GGA-PBEsol predicts that GaAlNP (space group P3m1) (uniaxial strain ε = +3% along [0001]) (remark: without LO-TO splitting) has a maximum zone-center phonon frequency (no LO-TO splitting) of 620 cm-1.
HSE gives Ti₂GaC (space group R3̄m) (remark: without LO-TO splitting) a maximum zone-center phonon frequency (no LO-TO splitting) of 669 cm-1.
r²SCAN predicts that Ti3ReNi2 (space group P4/mmm) (remark: without LO-TO splitting) has a maximum zone-center phonon frequency (no LO-TO splitting) of 313 cm-1.
r²SCAN predicts that CdSb₂ (space group Pna2₁) (remark: without LO-TO splitting) has a maximum zone-center phonon frequency (no LO-TO splitting) of 183 cm-1.
PET-OMat-S (machine-learned potential) gives Fe2CoZn (space group P4mm) (remark: doubtful: it relaxed to a cell whose proportions differ from the given one's by over 8%; without LO-TO splitting) a maximum zone-center phonon frequency (no LO-TO splitting) of 267 cm-1.
GGA-PBEsol gives Li₂BeSiTe₄ (space group I4̄) (at 6 GPa) (remark: without LO-TO splitting) a maximum zone-center phonon frequency (no LO-TO splitting) of 531 cm-1.
GGA-PBEsol gives NaSrP (space group R3̄m) (remark: without LO-TO splitting) a maximum zone-center phonon frequency (no LO-TO splitting) of 260 cm-1.
r²SCAN gives NaBaAgGeSe4 (space group I-4) (remark: without LO-TO splitting) a maximum zone-center phonon frequency (no LO-TO splitting) of 272 cm-1.
HISS predicts that VNiIrPt (space group Pmmm) (remark: doubtful; without LO-TO splitting) has a maximum zone-center phonon frequency (no LO-TO splitting) of 255 cm-1.
HSE gives K3Cu3P2 (space group R-3m) (remark: without LO-TO splitting) a maximum zone-center phonon frequency (no LO-TO splitting) of 363 cm-1.
PET-OMAD-S (machine-learned potential) predicts that Li₂PdGa (space group F4̄3m) (remark: without LO-TO splitting) has a maximum zone-center phonon frequency (no LO-TO splitting) of 419 cm-1.
HISS predicts that PdNiSn (space group P4/nmm) (remark: without LO-TO splitting) has a maximum zone-center phonon frequency (no LO-TO splitting) of 249 cm-1.
SOGGA gives sodium phosphanide (space group Imm2) (remark: without LO-TO splitting) a maximum zone-center phonon frequency (no LO-TO splitting) of 2247 cm-1.
GGA-PBEsol predicts that gallium sesquitelluride (space group I4₁md) (remark: without LO-TO splitting) has a maximum zone-center phonon frequency (no LO-TO splitting) of 252 cm-1.
r²SCAN gives copper chromium diselenide (space group R3m) (at 10 GPa) (remark: without LO-TO splitting) a maximum zone-center phonon frequency (no LO-TO splitting) of 326 cm-1.
r²SCAN gives ordered CdSi₀.₅Ge₀.₅P₀.₅As₁.₅ (space group P1) (using the Zn₂SiGePAs₃ cell parameters) (remark: without LO-TO splitting) a maximum zone-center phonon frequency (no LO-TO splitting) of 509 cm-1.
r²SCAN+D3(BJ)-ATM predicts that rubidium bisulfide (space group P2₁/m) (biaxially strained by -0.75% in the (010) plane) (remark: without LO-TO splitting) has a maximum zone-center phonon frequency (no LO-TO splitting) of 2660 cm-1.
PET-OMat-S (machine-learned potential) predicts that Nb₂ZnC (space group P6₃/mmc) (remark: without LO-TO splitting) has a maximum zone-center phonon frequency (no LO-TO splitting) of 639 cm-1.
GGA-PBEsol gives BiMoN₃ (space group Pmc2₁) (using the YMoN₃ cell parameters) (remark: without LO-TO splitting) a maximum zone-center phonon frequency (no LO-TO splitting) of 915 cm-1.
GFN1-xTB (tight binding) gives cubic titanium disulphide (space group Fd3̄m) (under biaxial strain of -2.25% in the (110) plane, other dimensions fixed) (remark: without LO-TO splitting) a maximum zone-center phonon frequency (no LO-TO splitting) of 348 cm-1.
PET-OMAD-S (machine-learned potential) gives trisilver phosphate (space group P3̄m1) (uniaxial strain ε = +0.5% along [112̄0]) (remark: without LO-TO splitting) a maximum zone-center phonon frequency (no LO-TO splitting) of 967 cm-1.
GFN1-xTB (tight binding) predicts that B₂NP (space group P4̄m2) (at 2 GPa) (remark: without LO-TO splitting) has a maximum zone-center phonon frequency (no LO-TO splitting) of 916 cm-1.
PET-OMAD-S (machine-learned potential) gives rutile-type silicon(IV) oxide (remark: without LO-TO splitting) a maximum zone-center phonon frequency (no LO-TO splitting) of 911 cm-1. Measurements on it find a highest zone-centre phonon of 966.2 cm⁻¹ (Raman).
GGA-PBEsol gives Ga₂AlN₃ (space group P3m1) (at 5 GPa) (remark: without LO-TO splitting) a maximum zone-center phonon frequency (no LO-TO splitting) of 769 cm-1.